Na3V(SO4)3 (R-3): theory against experiment

Volume
- calculated, r2SCAN: 12.22 Å³/atom
- lab: 12.47 Å³/atom (293 K, diffraction)